Computed values

compound  symmetry  system  measured  functional  remark  result
Ga4GeS4  Pa-3  -  -  r²SCAN  -  rigidity modulus 33 GPa; elastic modulus (E) 80 GPa
Ta-Nb-Al compound TaNb12Al3  Pmmm  (114) face  -  r²SCAN  -  surface formation energy 2.32 J m-2
ordered ZnSe0.8S0.2  R3m  -  ZnSe0.8S0.2 (P63mc): band gap = 2.84 eV (nanostructure, UV-vis absorption edge)  HSE06  -  calculated min. direct gap 2.46 eV; bandgap calculated with spin–orbit coupling (SOC) 2.32 eV
realgar (tetraarsenic tetrasulfide)  P21/c  -  -  PBEsol, with the gap widened to HSE06's  -  ε∞ (scissor-corrected to the HSE06 gap) 6.1; static permittivity εs (HSE06-corrected band gap) 7.2
silver vanadium fluoride Ag6VF12  R-3  -  -  r²SCAN  -  enthalpy of formation -1.77 eV/atom
ScSb3Te6  R-3m  -  -  Meep, on r2SCAN+rVV10 with the gap of HSE06  -  wire-grid polarizer extinction ratio at 193 nm 9.6 dB; WGP transmittance at 193 nm 22 %
copper selenide Cu2Se3  Fdd2  -  -  HSE06+D3  -  magnetic moment 0.00 μB/atom
Li4Al3Cr3Sb2O16  Cm  -  -  r2SCAN+U  -  compression modulus 170 GPa
indium germanate (In2Ge2O7)  C2/m  (110) face  -  r²SCAN  -  surface formation energy 1.06 J m-2
thortveitite-type calcium pyroarsenate  -  -  -  HSE06  -  calculated energy band gap 5.75 eV
Na5Nd4Ge4O16F  I-4  -  -  r²SCAN  -  r2SCAN electronic dielectric constant 3.20
calcium tungsten oxide Ca3W2O9  R-3c  -  -  HSE06  -  V/N 12.0 Å^3/atom
Hf3Os  I-42m  -  -  PBEsol with the coupling to phonons  -  Sommerfeld coefficient 25.14 mJ/(mol K²)
magnesium titanium nitride Mg4TiN4  Cmcm  temperature: 900, bands: hse06, carriers: holes, doping: 19  -  perturbation theory (r2SCAN)  -  clamped-ion permittivity ε∞ used for AMSET transport calculations 5.2
AuSeO3  P-1  -  -  HSE06  -  calculated min. direct gap 2.43 eV
zirconium niobium carbide Zr3NbC4  R-3m  -  -  r²SCAN  -  square root of the Fermi-surface average of v_F² 5.62 10⁵ m/s; a-axis plasma energy ħω_p 4.21 eV; b-axis plasma frequency 4.21 eV; intraband plasma frequency for c-axis polarisation 3.84 eV
lime (calcium oxide)  -  -  density = 3.4 g/cm³ (298 K)  r2SCAN+U  -  ρ 3.38 g/cm^3; energy relative to the most stable decomposition products -965 meV/atom
wolframite-type scandium niobate  P2/c  -  band gap = 4.8 eV (monoclinic wolframite-type, powder, UV-vis diffuse reflectance)  r2SCANh  -  calculated energy band gap 4.92 eV
praseodymium nickel antimonide PrNiSb  P63/mmc  -  -  r²SCAN  4f moments left out  magnetic moment 0.00 μB/atom
Na-Pd-Tl compound Na5Pd2Tl5  C2/m  -  -  r²SCAN  -  ρ 7.99 g/cm^3; energy relative to the most stable decomposition products 93 meV/atom; cohesive energy of the solid 2.13 eV/atom; DOS(EF) 0.33 per eV per atom
HfZrSeS5  Pm  -  -  r2SCAN+D4  -  vdW-corrected r2SCAN phonon thermal conductivity κph in the direction of best heat conduction at 300 K 17.2 W/mK
phenacite-type germanium nitride  -  -  Ge3N4 (Fd-3m): refractive index = 2.4 (Brillouin scattering combined with laser ultrasonics)  r2SCAN with independent particles and HSE06's gap, at long wavelengths  -  independent-particle birefringence Δn in the long-wavelength limit 0.027; n(0) (IPA) 2.08
Ni-Zn-Sn compound Ni6ZnSn  Fm-3m  -  -  r²SCAN  -  imaginary part of the interband dielectric function averaged over 800–2500 nm 61.7; spectrally averaged (700–1350 nm) volume-normalised absorption of a small nanosphere in water 3.29 μm² per μm³; spectrally averaged (400–700 nm) volume-normalised absorption of a small nanosphere in water 20.1 μm² per μm³
magnesium mercury selenide Mg2HgSe3  Cmc21  -  -  HSEsol  -  calculated energy band gap 2.28 eV